## C18H16S2 in P2_1/c, under an applied pressure of 4.5 GPa
rVV10 results
effective mass of electrons: 2.25 m_0

## Cr3CP in Cmcm
PBEsol+DMFT results
max. long-lived d moment (PM state): 0.586 μ_B
maximum instantaneous local moment of a d shell: 1.984 μ_B
ratio of the quasiparticle effective mass to the band mass: 1.529

## Ba2Lu2O5 in C2/m
GGA-PBEsol results
formation enthalpy: -3.15 eV per atom

## Cs2Li2RhO4 in Immm
SevenNet-l3i5 (machine-learned potential) results
V/N: 16.9 Å³/atom

## Cu2SiS2Se in Imm2
WC results
calculated smallest direct gap: 0.246 eV

## thortveitite-type In2Si2O7, (010) plane strained biaxially by -3%
r²SCAN results
effective mass of electrons: 0.38 m_0

## Cs2LiAgBr2Cl2 in Pmm2
PET-OMat-S (machine-learned potential) results
V/N: 33.9 Å³/atom

## PbZn4SSe4 in I-4m2
WC results
remark: doubtful: it includes the strain energy of another functional's geometry
formation enthalpy: -0.57 eV per atom

## Sr2CoZnO2Se2 in P3m1
MACE-MPA-0 (machine-learned potential) results
lowest optical-branch frequency at the BZ center (negative for an imaginary mode): 54.86 cm^-1

## CaZrO3 in Amm2
r²SCAN results
V/N: 14.2 Å³/atom
expt.: CaZrO3 (Pm-3m): volume 12.99 Å³/atom (diffraction)

## In7GaTe3Se5 in P3m1
PET-MAD-S 1.6+D3(BJ) (machine-learned potential) results
V/N: 31.0 Å³/atom

## C6H3Cl3 in C2/c
rVV10 results
reciprocal of the direction-averaged inverse hole effective mass: 1.828 m_0

## ordered In0.5Al0.5Sb in R3m
GGA-PBEsol results
V/N: 31.9 Å³/atom

## Al3B5N5Sb3 in P3m1
rev-vdW-DF2 results
V/N: 12.2 Å³/atom

## CdGe4Se5 in I4/mmm
PET-OMat-S (machine-learned potential) results
remark: without LO-TO splitting
ω_max(Γ): 155 cm^-1

## WCoNi6 in P4/mmm
EAM (force field) results
stiffness matrix element C44: 125.4 GPa
νH: 0.371
longitudinal acoustic velocity (polycrystalline average): 4.987 km/s
transverse elastic wave velocity in the polycrystal: 2.261 km/s
θD from the mean sound velocity: 337.9 K